Crystal  Symmetry  System  expt.  Functional  Remark  Result
Ni$_{2}$Sc$_{2}$Si  C2/c  -  -  MACE-MPA-0 (machine-learned potential)  -  lowest ω$_{opt}$(Γ) (< 0 if imaginary) 109.3 cm^-1
Pt$_{2}$Te$_{3}$  C2/m  Zn-on-Pt substitution (next to 6 Te), 1 in 12  -  HSE06  -  average DOS within approximately ±0.4 eV of the Fermi level 0.306 states/eV per atom
InLa$_{2}$Pd$_{6}$(10$\bar{1}$1) surface  P$\bar{3}$m1  7.7 Å film  -  r2SCAN  -  average nearest-neighbour interatomic distance 2.742 angstrom; separation of the film's two opposite outermost atomic planes 6.587 angstrom; shortest interatomic distance 2.653 angstrom
Cs$_{2}$F$_{2}$I$_{4}$Ru  I4/mmm  -  -  PBEsol  -  largest local magnetic moment (spin contribution) 1.525 μ_B
CaGaPt(11$\bar{2}$0) surface  P$\bar{6}$m2  10.7 Å film  -  r2SCAN  -  average DOS within approximately ±0.2 eV of the Fermi level 0.549 states/eV per atom
HfZn$_{8}$(100) surface  I4/mmm  8.3 Å film  -  MACE-MPA-0 (machine-learned potential)  -  specific surface energy 0.91 J m-2
Al$_{8}$MgSr$_{3}$  R3m  neutral Sr antisite on the Mg site, 48-atom cell  -  TM  -  average DOS within approximately ±0.4 eV of the Fermi level 0.539 states/eV per atom
B19 IrW  Pmma  -  -  LDA  doubtful: it includes the strain energy of another functional's geometry  E$_{form}$ -0.32 eV/atom
CaPd2Sn  -  (100) film, about 8 Å thick (on the ordered crystal's own axes)  -  PBEsol  -  average DOS within approximately ±0.2 eV of the Fermi level 0.545 states/eV per atom
Sb2Te5  C2/m  -  -  MACE-MPA-0+D3(BJ) (machine-learned potential)  doubtful: it relaxed to a cell whose proportions differ from the given one's by over 8%  E$_{form}$ 0.03 eV/atom
AgAuPt$_{2}$Sc$_{4}$(11$\bar{2}$0) surface  R$\bar{3}$m  7.0 Å film  -  r2SCAN  -  work function Φ 3.60 eV
Mn$_{3}$Nb$_{2}$Ta  P4/mmm  neutral Nb antisite on the Ta site, 24-atom cell, from the pure elements  -  r2SCAN  -  defect formation enthalpy ΔH$_{f}$ 0.29 eV
NiPY$_{2}$  Amm2  -  -  SevenNet-0 (machine-learned potential)  -  atomic volume 20.4 A^3/atom
Ag$_{3}$KTe$_{2}$  C2/m  -  volume 27.66 Å³/atom (diffraction)  PET-MAD-S 1.6+D3(BJ) (machine-learned potential)  -  atomic volume 26.9 A^3/atom
B$_{4}$CoNi$_{8}$Pd$_{2}$Pt  Cm  -  -  PBEsol  -  E$_{form}$ -0.25 eV/atom
BrCl$_{2}$CsPb  P4/mbm  -  BrCl2CsPb (alloy, Pnma): band gap 2.88 eV  HSE06  -  calculated smallest valence-to-conduction band gap at the same k-point 2.720 eV